First-principles data

Experimentally, NbAu2 (P6/mmm) has a volume of 16.69 Å³/atom (diffraction). According to vdW-DF-cx, hexagonal NbAu₂ in P6/mmm has a cell volume per atom of 16.9 Å^3/atom.
In the lab, FeSiO3 (Pbca) shows a volume of 10.94 Å³/atom (diffraction). According to HSEsol, ferrous metasilicate orthopyroxene has a cell volume per atom of 10.8 Å^3/atom.
At the DFT-HSE06 level, tetragonal Ti₂Ag in I4/mmm shows a cell volume per atom of 17.1 Å^3/atom.
Experiment gives UO2 (Fm-3m) a volume of 13.63 Å³/atom (diffraction). According to vdW-DF-cx, fluorite uranium dioxide has a cell volume per atom of 12.9 Å^3/atom.